With SOGGA, we obtain for Cu2CdSnTe4 (I-42m) (-1.5% uniaxial strain along [100]) a mean atomic volume of 29.0 Å³ per atom. Calculations on TaCo (Pm$\bar{3}$m) (biaxially strained by -1% in the (001) plane) with EAM (force field) (remark: not the ground state) yield a mean atomic volume of 14.2 Å³ per atom. Calculations on HfTiNbSn (P4mm) with PBEsol+SOC yield a mean atomic volume of 18.9 Å³ per atom. With DFT (PBEsol), we obtain for Cu$_{2}$B$_{2}$SSe$_{3}$ (P1) (remark: doubtful: it relaxed to a cell whose proportions differ from the given one's by over 8%) a mean atomic volume of 15.8 Å³ per atom. With PET-OMat-S (machine-learned potential), we obtain for MnFe (Cmmm) (biaxially strained by -1.2% in the (010) plane) a mean atomic volume of 11.1 Å³ per atom. Calculations on HfZr$_{4}$C$_{4}$As (I4/mmm) with N12 yield a mean atomic volume of 13.8 Å³ per atom. Calculations on CoSc2O (R-3m) (-3% uniaxial strain along [0001]) with PET-OMat-S (machine-learned potential) yield a mean atomic volume of 14.3 Å³ per atom. With DFT (PBEsol), we obtain for CdOsH$_{6}$ (R$\bar{3}$) a mean atomic volume of 7.6 Å³ per atom. Calculations on LiPbBr3 (Pm-3m) with SCAN0 yield a mean atomic volume of 40.4 Å³ per atom. Calculations on URuGa5 (P4/mmm) with HSE06 hybrid DFT (remark: not the ground state; doubtful) yield a mean atomic volume of 18.2 Å³ per atom. Calculations on In$_{3}$PAsSb (Pm) with DFT-LDA yield a mean atomic volume of 28.7 Å³ per atom. Calculations on C$_{2}$N$_{2}$Te$_{3}$ (Pnma) (external pressure of 1 GPa) with r2SCAN+rVV10 yield a mean atomic volume of 23.7 Å³ per atom. As measured, HgTe (F-43m) at ambient pressure has a volume of 33.50 Å³/atom (diffraction). With DFT (PBEsol), we obtain for rock-salt HgTe (Fm-3m) (at 4 GPa) a mean atomic volume of 25.6 Å³ per atom. Calculations on AlGaN$_{2}$ (P3m1) (-2.4% [0001] uniaxial strain) with SCAN yield a mean atomic volume of 10.9 Å³ per atom. With r2SCAN meta-GGA, we obtain for In$_{4}$AlN$_{4}$As (R3m) a mean atomic volume of 16.6 Å³ per atom. In experiments on unstrained VTe2 (C2/m), the volume is 24.47 Å³/atom (diffraction). With rev-vdW-DF2, we obtain for 1T-VTe$_{2}$ (+0.5% [0001] uniaxial strain) a mean atomic volume of 24.8 Å³ per atom. Calculations on 2H-SiGe with r2SCAN meta-GGA yield a mean atomic volume of 21.3 Å³ per atom. Experimentally, unstrained Sr2Zn2As3 (C2/m) has a volume of 23.86 Å³/atom (173 K, diffraction). With DFT (PBEsol), we obtain for Sr$_{2}$Zn$_{2}$As$_{3}$ (C2/m) (biaxially strained by -3.6% in the (001) plane) a mean atomic volume of 22.3 Å³ per atom. Calculations on Ba$_{2}$ZrS$_{2}$Te$_{2}$ (I4/mmm) (-3% [001] uniaxial strain) with HSE06 hybrid DFT yield a mean atomic volume of 30.9 Å³ per atom. In experiments on SeO2 (P42/mbc), the volume is 14.65 Å³/atom (173 K, diffraction). With optB88-vdW, we obtain for SeO$_{2}$ (P1) a mean atomic volume of 16.2 Å³ per atom. Calculations on HfSi$_{3}$C$_{4}$ (P$\bar{4}$3m) (ordered Imm2 structure with 50% unlike-atom pairs) with r2SCAN meta-GGA yield a mean atomic volume of 11.7 Å³ per atom. With PET-OMat-S (machine-learned potential), we obtain for Zr$_{2}$HgAl (I4/mmm) a mean atomic volume of 20.4 Å³ per atom. With CHGNet 0.3.0 (machine-learned potential), we obtain for Sr$_{2}$PtCu (P6$_{3}$/mmc) a mean atomic volume of 32.4 Å³ per atom. Calculations on TaW$_{3}$S$_{7}$Se (P3m1) with rev-vdW-DF2 yield a mean atomic volume of 18.6 Å³ per atom.